Computed values

[GGA-PBEsol] rhombohedral F1 Fe2 N1 in R-3m, No. 166: electronic density of states near the Fermi level (within about 0.2 eV) = 0.629 states/eV per atom, Fermi velocity averaged over the Fermi surface = 2.250 10⁵ m/s, DOS spin polarization near E_F = -49.83 %, maximum atom-resolved spin moment = 1.409 Bohr magnetons
[SevenNet-l3i5 (machine-learned potential)] orthorhombic Nb1 O4 Zr1 in Pmn21, No. 31 (remark: without LO-TO splitting): highest-frequency Γ mode without LO–TO splitting = 667 cm-1
[GGA-PBEsol] Bi1 Ge1 S4 Sc1, two-dimensional structure: computed lowest direct band-gap energy E_dir = 1.292 eV
[GGA-PBEsol] TiCo2Al in P4/mmm, -0.8% uniaxial strain along [001]: electronic density of states near the Fermi level (within about 0.2 eV) = 0.668 states/eV per atom, Fermi velocity averaged over the Fermi surface = 2.928 10⁵ m/s, strain energy per atom = 0.619 meV atom⁻¹, tension-positive uniaxial stress = -2.079 GPa
[vdW-DF-cx] trigonal cobalt(II) chloride in P-3m1, No. 164: magnetic moment = 1.00 Bohr magnetons per atom
[PET-OMat-S (machine-learned potential)] tetragonal Fe2 Ni2 Pt1 in I4mm, No. 107: lowest zone-center optical phonon frequency (negative if imaginary) = 92.99 cm-1
[GGA-PBEsol] CoFe in Cmmm, -1% uniaxial strain along [001]: volume = 10.8 A^3/atom; vs measured: unstrained CoFe (Pm-3m): volume = 11.66 Å³/atom (diffraction)
[revTPSS] Heusler ScAg2In, with the lattice vectors of ScAg2Al: electronic density of states near the Fermi level (within about 0.2 eV) = 0.346 states/eV per atom, Fermi velocity averaged over the Fermi surface = 6.411 10⁵ m/s
[r²SCAN] CaGa2As2 in R-3m: lowest zone-center optical phonon frequency (negative if imaginary) = 75.78 cm-1
[PET-MAD-S 1.6 (machine-learned potential)] cubic Au1 F6 Na2 Y1 in Fm-3m, No. 225: volume = 19.0 A^3/atom
[WC] rhombohedral Al1 In1 O3 in R3c, No. 161: computed energy band gap = 2.40 eV
[MACE-MPA-0+D3(BJ) (machine-learned potential)] orthorhombic Nb1 S5 Ta1 in Pmn21, No. 31 (remark: doubtful: it relaxed to a cell whose proportions differ from the given one's by over 8%; without LO-TO splitting): highest-frequency Γ mode without LO–TO splitting = 517 cm-1
[bond-order (force field)] trigonal Cd2 Se1 Te1 in P3m1, No. 156, +3% biaxial strain parallel to (0001), zero out-of-plane strain (remark: without LO-TO splitting): highest-frequency Γ mode without LO–TO splitting = 200 cm-1
[WC] BeGa2O4 in P21/m, +3.6% biaxial strain in the (001) plane: volume = 11.8 A^3/atom
[GGA-PBE] monoclinic Ge1 O8 Si2 W1 in Pm, No. 6: volume = 9.3 A^3/atom
[GFN1-xTB (tight binding)] monoclinic Ge4 Si3 Sn1 in Cm, No. 8, +1.6% (001) biaxial strain: strain energy per atom = 5.125 meV atom⁻¹, half-trace of the in-plane stress tensor (compression negative) = 2.094 GPa
[GGA-PBE] hexagonal Cr1 Re1 S4 in P-6m2, No. 187: electronic density of states near the Fermi level (within about 0.2 eV) = 0.633 states/eV per atom
[GGA-PBE] sellaite (magnesium fluoride), +0.8% [110] uniaxial strain: ε_s = 5.5; vs measured: unstrained MgF2 (P42/mnm): static permittivity = 5.5
[GGA-PBEsol] tetragonal Cu1 Mn1 Sb1 in I-4m2, No. 119: formation energy from the elements = 0.14 eV/atom
[GGA-PBE] trigonal As1 Ge1 N1 Zn1 in P3m1, No. 156, at p = 5 GPa: length of lattice vector a = 3.472 Å, unit-cell parameter c = 6.269 Å, density ρ = 5.758 g/cc, mean NN distance = 2.112 Å, minimum distance from As to its nearest neighbors = 2.388 Å, maximum distance from As to its first-shell neighbors = 2.449 Å
[r2SCAN+D3(BJ)] triclinic S1 Se5 in P1, No. 1 (remark: doubtful): harmonic mean of the directional hole effective masses = 0.420 m0
[LDA] cubic As1 Ni1 Sc1 in F-43m, No. 216: stiffness matrix element C44 = 83.40 GPa, ν_VRH = 0.261, longitudinal wave velocity of the polycrystalline aggregate = 6.215 km/s, isotropic aggregate V_S = 3.533 km/s, θ_D from the mean sound velocity = 469.5 K
[GGA-PBE] rhombohedral Mg1 O5 Zn4 in R3m, No. 160, -1.5% (0001) biaxial strain: length of lattice vector a = 3.223 Å, unit-cell parameter c = 40.42 Å, density ρ = 5.013 g/cc, mean NN distance = 1.987 Å, minimum distance from Mg to its nearest neighbors = 1.970 Å, maximum distance from Mg to its first-shell neighbors = 1.984 Å
[GGA-PBEsol] NbW in Cmmm, at 6 GPa: volume = 16.0 A^3/atom